DFT results

At the DFT-r2SCAN level, In_{Si} (site 3 of 3) in β′-Mg9Si5 (1 of 10 replaced) shows a substitution energy of 0.47 eV.
According to DFT-PBEsol, Ni4Cu3Al in I4/mmm has an E_f of -0.18 eV per atom.
At the DFT-r2SCAN level, Co_{Ni} in Li2NiIn in F-43m (25% Co doping) shows a lattice parameter a of 6.183 Å and an average nearest-neighbor distance at the 8-coordinate dopant site of 2.705 Å.
According to DFT-HSE06, Sr2TiO3F2(100) in P4/nmm (3.8 Å thick film) has a calculated band-gap energy of 5.52 eV. Measurements on bulk Sr2TiO3F2 (P4/nmm) find a band gap of 3.36 eV (powder, 295 K, diffuse reflectance).
At the DFT-HSE06 level, Y2IrNi(010) in Amm2 (3.9 Å thick film) (remark: doubtful: it includes the strain energy of another functional's geometry) shows a specific surface energy of 1.30 J/m².
According to DFT-HSE06, B_{Al} in B1 aluminium nitride (1 of 16 replaced) (remark: doubtful: it includes the strain energy of another functional's geometry) has a substitution energy of 3.48 eV.
According to N12, the (010) surface of OsTe2 (osmium ditelluride) in Pnnm (9.6 Å thick film) has a specific surface energy of 1.09 J/m².
According to DFT-r2SCAN, Ba_{i}^0 in Ba2MgZn3Ga4 in P-4m2 (30-site supercell) has a maximum host-atom displacement of 1.214 Å.
At the r2SCAN+SOC level, Vac_{Si}^0 (6-fold site) in Nb10Si7 in P-31m (niobium-rich, 34 atoms/cell) shows a formation energy E_f of -0.15 eV.
At the HISS level, SrPd2InSi(100) in P4/nmm (6.5 Å thick film) (remark: doubtful: it includes the strain energy of another functional's geometry) shows a specific surface energy of 0.89 J/m².
According to DFT-HSE06, Co2ZrGe2 in Fmmm has a density of electronic states g(E) within roughly 0.4 eV on either side of the Fermi level of 0.337 states/eV per atom, a G_Hill of 102.3 GPa, an aggregate Young's modulus Y (VRH) of 258.6 GPa, a c11 of 298.2 GPa, a c12 of 125.1 GPa and a c13 of 120.5 GPa.
According to PET-OMAD-S (machine-learned potential), Sc_{Ga}^0 in Sc3PtGa2Al3 in P-62m (27-atom simulation cell, with respect to the elemental phases) has a formation energy E_f of 3.37 eV.